Within HSE06@PBE, a (0 0 1) slab of Sr2PdO3 (Immm, #71) (12.7 Å thin film) is found to have a CBM depth below vacuum of 2.07 eV.
Within WC, a neutral silicon vacancy defect (VSi) (site 1 of 3) in SiO2 (C2, #5) (in the oxygen-rich limit, using a cell of 24 atoms) (remark: doubtful: it includes the strain energy of another functional's geometry) is found to have a formation energy E_f of 5.88 eV.
Within PBE, Ba6Sr6Pb4S3O (Fmm2, #42) is found to have a heat of formation of -1.10 eV per atom.
Within WC, a (11-20) slab of CuPt-ordered Ga2PAs (8.0 Å thin film) is found to have a theoretical band gap of 1.05 eV. In the lab, bulk Ga2PAs (alloy, F-43m) shows a band gap of 2.0 eV (300 K).
Within LDA, Ru3IrO8 (P2/m, #10) is found to have an electronic density of states near the Fermi level (within about 0.4 eV) of 0.593 states/eV per atom.
The (100) surface of NbP2 (C2/m) (11.6 Å film) was studied in PBE (remark: doubtful: it includes the strain energy of another functional's geometry), where its γ_surf equals 2.17 J/m2.
Within PET-MAD-S 1.6 (machine-learned potential), Cs2LiGaHF5 (Cm, #8) is found to have a bulk modulus B0 of 26 GPa.
Cs2TeBr3Cl3 (Fmm2, #42) was studied in PBEsol, where its polycrystalline longitudinal sound velocity equals 2.188 km s⁻¹, its transverse wave speed cT in a polycrystalline solid equals 1.243 km s⁻¹ and its Debye temperature ΘD from the average sound velocity equals 127.3 K.
Ge substituting for As (site 5 of 6) in GaB5As6 (Cm) (1 in 18) was studied in GFN1-xTB (tight binding), where its theoretical largest eigenvalue gap in the neighborhood of the Fermi level equals 0.595 eV and its theoretical energy of the lowest unoccupied state relative to the highest occupied state equals 0.000 eV.
Within PBEsol, rock-salt ZrN (Fm-3m, #225) is found to have a mean atomic volume of 11.8 Å³/atom. When ZrN (Fm-3m) is measured, the volume is 11.99 Å³/atom (diffraction).
A (1 1 1) slab of Mg2Pb (Fm-3m, #225) (15.9 Å thin film) was studied in r2SCAN, where its CBM depth below vacuum equals 3.04 eV.
Neutral interstitial tellurium (Te_i) in WTaSe3Te (P3m1, #156) (24-atom supercell) was studied in LDA, where its electronic density of states near the Fermi level (within about 0.4 eV) equals 0.297 states/eV per atom.